{"compound": "ZrWN2O2", "space_group": "No. 7", "method": "DFT (PBE)", "electron band mass [m₀]": 0.94}
{"compound": "GaAl2N3", "space_group": "No. 71", "system": "neutral hydrogen interstitial, 30-site supercell", "method": "DFT (PBEsol)", "calculated largest gap near E_F [eV]": 2.415, "calculated ε(lowest unoccupied) − ε(highest occupied) [eV]": 0.000, "experiment": "GaAl2N3 (alloy, P63mc): band gap = 4.87 eV (film, optical transmittance and reflectance)"}
{"compound": "HfTaN2(11-20) slab", "space_group": "No. 187", "system": "film 9.1 angstroms in thickness", "method": "vdW-DF2", "N(E) within ~0.2 eV of E_F [states/eV per atom]": 0.485}
{"compound": "NaCrSSe", "space_group": "R3m", "system": "(11-20) surface, 5.5 Å film", "method": "DFT-LDA", "maximum local spin moment [μ_B]": 3.115}
{"compound": "Au3Y3Se4S2", "space_group": "R3", "method": "DFT (PBE)", "remark": "doubtful", "arithmetic mean of the Voigt and Reuss shear moduli [GPa]": 12.09, "Hill-averaged Young's modulus [GPa]": 33.02, "polycrystalline Poisson's ratio ν (Hill average)": 0.365, "polycrystalline P-wave velocity [km s⁻¹]": 2.980, "transverse wave speed c_T in a polycrystalline solid [km s⁻¹]": 1.372, "θ_D from the mean sound velocity [K]": 154.1}
{"compound": "BaFe2Al9", "space_group": "No. 191", "system": "chromium incorporated on the iron sublattice, 1 out of 4", "method": "DFT (PBE)", "lattice constant a [Å]": 8.083, "c-axis length [Å]": 3.930, "average distance from the impurity site to the 9 nearest atoms [Å]": 2.526, "lattice volume change on a per-atom basis [%]": 1.795}
{"compound": "GaAlNP", "space_group": "No. 160", "method": "PET-MAD-S 1.6 (machine-learned potential)", "arithmetic mean of the Voigt and Reuss shear moduli [GPa]": 60.07, "Hill-averaged Young's modulus [GPa]": 152.4, "single-crystal elastic constant C11 [GPa]": 183.2, "single-crystal elastic constant C12 [GPa]": 54.72, "single-crystal elastic constant C13 [GPa]": 67.20, "single-crystal elastic constant C33 [GPa]": 262.2}
{"compound": "Si4Ge3C", "space_group": "No. 215", "system": "neutral carbon-on-silicon antisite, 64-atom host supercell, chemical potentials taken from the elemental phases", "method": "DFT (PBE)", "remark": "doubtful: it includes the strain energy of another functional's geometry", "defect formation energy [eV]": 2.07}
{"compound": "luzonite-type InGa3P4", "space_group": "P-43m", "system": "Si substituting for P, 25% Si", "method": "DFT-LDA", "calculated largest gap near E_F [eV]": 0.445, "calculated ε(lowest unoccupied) − ε(highest occupied) [eV]": 0.000}
{"compound": "Cr2AsPS8", "system": "sheet", "method": "DFT (PBE)", "maximum local spin moment [μ_B]": 2.655}
{"compound": "HfCoNiSi2", "space_group": "No. 12", "system": "neutral cobalt-on-hafnium antisite, 30-site supercell", "method": "vdW-DF-cx", "N(E) within ~0.4 eV of E_F [states/eV per atom]": 0.656, "spin polarization near E_F [%]": -2.19, "M_tot per cell [μ_B]": 0.386, "maximum local spin moment [μ_B]": 0.348}
{"compound": "MnCoNi", "space_group": "P3m1", "method": "MACE-MPA-0 (machine-learned potential)", "remark": "without LO-TO splitting", "maximum zone-center phonon frequency (no LO-TO splitting) [cm^-1]": 193}